DFT results

Li2TaNbO6 in P4/m (at 20 GPa) was studied in HSE06@PBE, where its computed band gap equals 4.01 eV.

RbCs5F6 in P-3m1 was studied in HSE06@PBE, where its computed band gap equals 7.51 eV.

ordered In0.5Ga0.5S0.25Se0.75 in P3m1 ((0001) biaxial strain, ε∥ = +2%, ε⊥ = 0) was studied in PBE0@PBE, where its computed band gap equals 1.09 eV.

Al2PtRh in P4/mmm was studied in LDA (VWN), where its computed band gap equals 0.00 eV.

HgF (mercurous fluoride) in P6_3mc was studied in HSE06 hybrid DFT, where its computed band gap equals 0.00 eV.

Ta2HfMgO8 in P2 was studied in HSE06@PBE, where its computed band gap equals 5.78 eV.

ordered In0.5Ga0.5N in P3m1 was studied in GW (G0W0@PBE), where its computed band gap equals 0.97 eV. Experimentally, In0.5Ga0.5N (alloy, wurtzite, P63mc) has a band gap of 1.75 eV (film, 295 K, optical absorption).

rock-salt SrSe in Fm-3m (+2% biaxial strain in the (001) plane) was studied in GW (G0W0@PBE), where its computed band gap equals 3.51 eV. Experimentally, unstrained SrSe (NaCl type, Fm-3m) has an optical gap of 3.73 eV (300 K, absorption edge).

Mo3NbSe8 in Pmm2 (biaxially strained by -1.5% in the (001) plane) was studied in r2SCAN+D3(BJ), where its computed band gap equals 0.00 eV.

lonsdaleite (C) in P63/mmc (at 8 GPa) was studied in DFT (PBEsol), where its computed band gap equals 2.98 eV. Experiment gives C (phase not stated) at ambient pressure a band gap of 5.4 eV.

PdCo in P-6m2 (fixed CoAg cell) was studied in WC, where its computed band gap equals 0.00 eV. When unstrained Pd0.5Co0.5 (alloy) is measured, the band gap is 0 eV (metallic, no gap).

A two-dimensional structure of BN (boron nitride) (biaxial in-plane strain ε = +0.75%) was studied in HSE06 hybrid DFT, where its computed band gap equals 5.65 eV.

AlB3N4 in P3m1 (+2% biaxial strain in the (11-20) plane, other dimensions held) was studied in GW (G0W0@PBE), where its computed band gap equals 4.94 eV.

MoTiN2O2 in C2/m was studied in DFT-LDA, where its computed band gap equals 1.51 eV.

Within optB88-vdW, NaPb in Pm-3m is found to have a computed band gap of 0.00 eV.

Ga3AlN4 in P3m1 (+3% biaxial strain in the (0001) plane, other dimensions held) was studied in HSE06@PBE, where its computed band gap equals 3.15 eV. Experimentally, Ga3AlN4 (alloy, P63mc) has a band gap of 3.95 eV (film, 106 nm, 300 K, spectroscopic ellipsometry).